DFT results

compound & symmetry & system & functional & calculated band gap [eV] & measured \\
\hline
PbAg$_2$O$_2$ & No. 15 & under uniaxial strain of -2% in the [100] direction & HSE06@PBE & 2.40 & - \\
CuIn$_2$Cl$_3$ & No. 164 & fixed Li$_2$CuCl$_3$ cell & GGA-PBEsol & 0.00 & - \\
Al$_4$Te$_2$SeS & No. 156 & fixed Ga$_4$Te$_2$SeS cell & GW (G0W0@PBE) & 1.39 & - \\
Sn2SSe & Imma & - & GGA-PBEsol & 0.00 & - \\
TiZrPb$_2$O$_6$ & No. 99 & under uniaxial strain of -0.8% in the [100] direction & WC & 2.29 & - \\
Si$_{11}$C & No. 6 & biaxially strained by -0.5% in the (001) plane & GFN1-xTB (tight binding) & 0.00 & - \\
SiGe & No. 40 & under uniaxial strain of -1% in the [010] direction & GFN1-xTB (tight binding) & 0.22 & Si0.5Ge0.5 (alloy, amorphous): optical gap = 1.45 eV (film, hydrogenated a-Si,Ge:H, about 50 at.% Ge, glow discharge, Tauc plot) \\
Zn$_3$MgO$_4$ & No. 6 & 4 GPa & GW (G0W0@PBE) & 2.56 & Mg0.25Zn0.75O (alloy, wurtzite, P63mc): band gap = 3.8 eV (film, 300 K, optical absorption) \\
Nb5Pt3Si8 & Pm & - & rev-vdW-DF2 & 0.00 & - \\
InGa2AsBi2 & Cm & on the lattice of InAl2AsBi2 & r²SCAN & 0.00 & - \\
FeMnTe$_2$ & No. 164 & biaxially strained by +1% in the (0001) plane & GGA-PBE & 0.00 & - \\
Sn3GeO8 & Immm & - & HSE06@PBE & 2.33 & - \\